Simulation summary

Compound & Symmetry & System & Functional & V/N [Å3/atom] & experiment \\
\hline
hexagonal Mo3ZrN4 & P-6m2, no. 187 & ordering with P3m1 symmetry, 6% of pairs unlike & r²SCAN & 10.5 & - \\
cubic Y4PTe3 & Pm-3m, no. 221 & - & GGA-PBE & 27.7 & - \\
cuprite (Cu2O) & - & - & GGA-PBEsol & 12.6 & volume = 12.96 Å³/atom (diffraction) \\
tetragonal TiZrSr2O6 & I4/m, no. 87 & - & GGA-PBE & 13.3 & - \\
C & Fd-3m & at 3 GPa & GFN1-xTB (tight binding) & 5.5 & C (Fd-3m) at ambient pressure: volume = 5.67 Å³/atom (293 K, diffraction) \\
rhombohedral TiZr2HfSe8 & R3m, no. 160 & at 4 GPa & GGA-PBEsol & 19.7 & - \\
half-Heusler SnAuY & - & - & GGA-PBE & 25.5 & SnAuY (P63mc): volume = 22.87 Å³/atom (diffraction) \\
orthorhombic InAu & Cmmm, no. 65 & at 6 GPa & GGA-PBE & 19.9 & - \\
orthorhombic Pt3Co3Fe2 & Fmmm, no. 69 & - & EAM (force field) & 12.4 & - \\
GeSb2S4 & R3m & -1% uniaxial strain along [0001] & r2SCAN+rVV10 & 23.1 & - \\
tetragonal Ni3PtCo2Fe2 & P4mm, no. 99 & - & GGA-PBE & 11.8 & - \\
rhombohedral LuRbSe2 & R-3m, no. 166 & uniaxially strained by -3% along [0001] & SevenNet-0+D3(BJ) (machine-learned potential) & 28.5 & unstrained LuRbSe2 (R-3m): volume = 29.06 Å³/atom (153 K, diffraction) \\